(1 1 0) TaC surface [F-43m, no. 216], 5.1 Å film; PET-OMat-S (machine-learned potential); specific surface energy 1.95 J/m^2; vs measured: TaC (phase not stated): mean surface energy 1.29 J/m² (1373 K)
TaWMo [Fmm2], (100) surface, 7.9 Å film; DFT-PBE; E_vac − EF 4.06 eV
(0001) omega-phase Zr surface, 5.2 Å film; PBEsol+SOC; density of electronic states g(E) within roughly 0.2 eV on either side of the Fermi level 1.607 states/eV per atom
NbAlO4 [Cmc2_1, no. 36]; DFT-r2SCAN (remark: doubtful); hole eff. mass (directional harmonic avg.) 1.423 m_0
CrTiCl6, 2D sheet; DFT-PBEsol; conduction band minimum below the vacuum level 5.07 eV
Fe2P-type Pt2Ge [P-62m, no. 189]; DFT-PBE; density of electronic states g(E) within roughly 0.4 eV on either side of the Fermi level 0.240 states/eV per atom
(1 1 0) NiCoFe2 surface [P4/mmm, no. 123], 3.4 Å film; DFT (LDA); mean nearest-neighbour (NN) spacing 2.368 Å; film thickness t from the outermost nuclear positions 1.792 Å; minimum interatomic distance 2.331 Å
ordered Ba0.1Sr0.1Ca0.8 [P4/m, no. 83], neutral interstitial calcium, 30-atom cell; DFT-PBEsol; largest displacement of a host atom 1.464 Å
Ta2K4Sb2O11N [Pm, no. 6], far pair; DFT (LDA); total spin magnetic moment of the cell 2 μ_B; max. atomic spin moment ms 0.729 μ_B
Te11Se [C2, no. 5]; DFT-PBEsol; minimum interatomic distance 2.700 Å
awaruite (Ni3Fe); DFT-PBEsol; lattice parameter a 3.487 Å; vs measured: a = 3.552 Å (ordered Cu3Au type)
InAl2Sb3 [I-4m2], (100) surface, 11.1 Å film; r²SCAN+D4; valence band maximum below the vacuum level 4.93 eV
tetragonal NbLaO4, barium substitutional on lanthanum, 1 in 4; DFT-PBE; total spin magnetic moment of the cell 1 μ_B; max. atomic spin moment ms 0.083 μ_B
Ga [Cmce], (001) surface, 11.6 Å film; rSCAN; E_vac − EF 4.27 eV; vs measured: Ga (Cmce): work function 4.2 eV (metallic)
B20 RuGe [P213]; DFT-PBEsol; mean atomic volume 14.1 Å³ per atom
(0 1 0) NiTiGe surface [Pnma, no. 62], 7.5 Å film; SevenNet-l3i5 (machine-learned potential); specific surface energy 1.76 J/m^2
wurtzite ZnS [P63mc], (11-20) surface, 3.8 Å film; DFT-PBEsol; specific surface energy 0.40 J/m^2
wurtzite MgO [P63mc], (10-10) surface, 14.3 Å film; HSE06@PBE; calculated smallest direct gap 4.656 eV; vs measured: bulk MgO (NaCl type, Fm-3m): band gap 8.0 eV
PtVTi2 [Fm-3m, no. 225], neutral platinum-site vacancy, 32-atom cell; DFT-r2SCAN; density of electronic states g(E) within roughly 0.4 eV on either side of the Fermi level 0.714 states/eV per atom; DOS spin polarization near EF -54.23 %; total spin magnetic moment of the cell 11.4 μ_B; max. atomic spin moment ms 2.105 μ_B
(1 1 1) Ru3Sb surface [Pm-3m, no. 221], 6.8 Å film; MACE-MPA-0 (machine-learned potential); specific surface energy 1.44 J/m^2
Bi2LuO4Cl [P4/mmm, no. 123], sulfur substitutional on chlorine, 1 in 4; SevenNet-0 (machine-learned potential); substitution energy 2.28 eV
IrO2 [P42/mnm], (100) surface, 9.0 Å film; DFT-PBE; density of electronic states g(E) within roughly 0.2 eV on either side of the Fermi level 0.730 states/eV per atom
WS2, neutral sulfur-on-tungsten antisite defect in a sheet, 36-atom cell, S-rich; PET-OMat-S (machine-learned potential); energy of formation 3.31 eV
Heusler SnFe2Ti, niobium substitutional on titanium, 25% Nb; DFT-PBE; density of electronic states g(E) within roughly 0.4 eV on either side of the Fermi level 0.493 states/eV per atom; DOS spin polarization near EF 31.90 %; total spin magnetic moment of the cell 0.949 μ_B; max. atomic spin moment ms 0.172 μ_B
HfSSe [P3m1, no. 156], 2D sheet, 1 layer; HSE06@PBE; calculated smallest direct gap 2.585 eV
HgMg2S2Se [P3m1, no. 156], antimony substitutional on selenium, 1 in 4; RPBE (remark: doubtful: it includes the strain energy of another functional's geometry); substitution energy 1.69 eV
(1 0 0) ordered PbS0.5Se0.5 surface [P4/nmm, no. 129], 6.4 Å film; DFT (LDA); specific surface energy 0.67 J/m^2
(1 1 0) Ti2HfN2O surface [I4mm, no. 107], 4.3 Å film; SevenNet-0 (machine-learned potential); specific surface energy 1.17 J/m^2
Ga2InSc3N6 [Cm, no. 8], zinc substitutional on gallium (site 2 of 2), 1 in 4; DFT-PBEsol; lattice parameter a 16.09 Å; unit-cell edge length b 3.157 Å; unit cell dimension c 5.443 Å; average distance from the impurity site to the 6 nearest atoms 2.216 Å; atomic volume change ΔΩ/Ω0 0.491 %
ordered Sn0.5Si0.5O2 [P-42_1m, no. 113]; DFT-PBEsol; mean atomic volume 9.9 Å³ per atom
WTa2Si6 [C222, no. 21]; DFT-PBEsol; lattice parameter a 4.699 Å; unit-cell edge length b 8.214 Å; unit cell dimension c 6.521 Å; density ρ 9.424 g/cm3; mean nearest-neighbour (NN) spacing 2.547 Å; minimum interatomic distance 2.532 Å
rutile GeO2 [P42/mnm]; revPBE (remark: doubtful: it includes the strain energy of another functional's geometry); ΔEf -1.42 eV per atom; vs measured: formation enthalpy -580.1 kJ/mol (298.15 K)